Computed values

## magnesium telluride in R3m
SevenNet-l3i5 (machine-learned potential) results
volume: 34.6 Å³/atom
experimental value: MgTe (P63mc): volume 32.42 Å³/atom (diffraction)

## WMoSn in I4/mmm, -0.5% isotropic strain within the (001) plane
hybrid DFT (HSE06) results
volume: 18.3 Å³/atom

## α-cristobalite germania, +0.75% [100] uniaxial strain
hybrid DFT (HSE06) results
volume: 15.7 Å³/atom
experimental value: unstrained GeO2 (P42/mnm): volume 9.26 Å³/atom (diffraction)

## SrCaPd2Ga2 in P-3m1
DFT-PBEsol results
volume: 21.8 Å³/atom

## MgCdSi2SbP3 in P1
DFT-PBEsol results
volume: 22.7 Å³/atom

## Cs2HgBr3Cl in Cm
DFT (LDA) results
volume: 35.3 Å³/atom

## Mg3SiO in Pm-3m
TPSS results
volume: 14.9 Å³/atom

## HfZrTi2N4 in Pmm2
DFT-PBEsol results
volume: 10.5 Å³/atom